- MoCoRhCu [I-4m2, tetragonal]: HSE computed band gap 0.00 eV
- Ag2Sn, (100) film, about 7 Å thick, with Bi for the outermost Sn: HISS computed band gap 0.00 eV
- IrF3 [R-3c, rhombohedral], (10-10) facet, 7.1 Å film: r2SCAN+rVV10 computed band gap 0.38 eV
- Ni3Sn-type La3Al [P63/mmc, hexagonal], (0001) facet, 10.7 Å film: WC computed band gap 0.00 eV [measured: bulk La3Al (P63/mmc): band gap = 0 eV (a metal, no gap)]
- ScFeSi [I4/mmm], (100) surface, 9.6 Å film: GGA-PBEsol computed band gap 0.00 eV
- Hg [P63/mmc], (10-10) surface, 11.0 Å film: HSE computed band gap 0.00 eV [measured: bulk Hg (solid, R-3m): band gap = 0 eV (a metal, no gap)]
- YbAuIn [P-62m]: EV93 (remark: 4f levels left out) computed band gap 0.00 eV
- Tl2ReBr6 [C2/m], sheet, 1 layer: HSEsol (remark: not the ground state) computed band gap 2.31 eV
- LiLuPtGe [F-43m, cubic]: DFT-LDA (remark: doubtful: the gap is so narrow that the bands may be crossed or inverted) computed band gap 0.05 eV
- In2GaP2As [Cm, monoclinic], (010) facet, 6.1 Å film: r²SCAN computed band gap 0.79 eV
- LuTlPo2 [R-3m, rhombohedral], (11-20) facet, 8.8 Å film: WC computed band gap 1.16 eV
- LaPdCuSn2 [P4/nmm, tetragonal]: HSE computed band gap 0.00 eV
- Cu2AsCl [P3m1], (11-20) surface, 8.3 Å film: GGA-PBEsol computed band gap 0.00 eV
- Cu2C2N2SeS [Pm]: GW (G0W0@HSE06) computed band gap 3.51 eV
- RuCu8 [C2/m, monoclinic]: GGA-PBEsol computed band gap 0.00 eV
- NbRh [Pmma, orthorhombic], (001) facet, 14.4 Å film: HSE computed band gap 0.00 eV [measured: bulk NbRh (phase not stated): band gap = 0 eV (a metal, no gap)]
- ZrAu2Al [Fm-3m], (110) surface, 4.6 Å film: HSE computed band gap 0.00 eV
- HfTaGe [I4/mmm, tetragonal], (001) facet, 14.6 Å film: r2SCAN+D3(BJ)-ATM computed band gap 0.00 eV
- CsAuTe2Se [C2/c, monoclinic], (110) facet, 11.6 Å film: r²SCAN computed band gap 0.38 eV
- Ag5Al [P-3m1, trigonal], (11-20) facet, 8.7 Å film: HSE computed band gap 0.00 eV
- SrCaS2 [I41/amd, tetragonal]: HSE computed band gap 3.45 eV
- Pt2AgTe3 [P-3m1], (0001) surface, 10.3 Å film: MS-PBEl computed band gap 0.00 eV
- Mg4TeS3 [Amm2, orthorhombic]: DD-r2SCANH computed band gap 3.86 eV
- GdFe2B2 [I4/mmm, tetragonal], (100) facet, 7.2 Å film: GGA-PBEsol computed band gap 0.00 eV